formula, symmetry, system, method, result, measured
orthorhombic CaGa2Se2Te2, "Cccm, No. 66", -, DFT-PBEsol, volume 28 Å3/atom, -
Ag2Li2TiS4, I-42m, "+2% uniaxial strain along [001], other dimensions held", DFT-HSE06, calculated bandgap energy 3.0 eV, -
tetragonal LaNiO2, "P4/mmm, No. 123", P = 5 GPa, PBEsol+U, net magnetization 0.2 Bohr magnetons per atom, -
hexagonal ScAgSi, "P-62m, No. 189", -, MACE-MPA-0 (machine-learned potential), bulk modulus B 99 GPa, -
orthorhombic HgZn2Te3, "Imm2, No. 44", -, DFT-PBEsol, bulk modulus B 48 GPa, -
LiBi3O8, C2/m, -, AM05, calculated bandgap energy 0.0 eV, -
CaTa2O6, P4/mmm, -, DFT-HSE06, volume 13 Å3/atom, CaTa2O6 (Pnma): volume = 12.41 Å³/atom (diffraction)
rhombohedral Ba2AuP, "R3m, No. 160", -, DFT-HSE06, bulk modulus B 24 GPa, -